C14H18Cl2N6O6 (P-1): calculated and measured properties

Volume: calculated: r²SCAN+rVV10 9.57 Å³/atom | expt.: 10.01 Å³/atom (100 K, diffraction)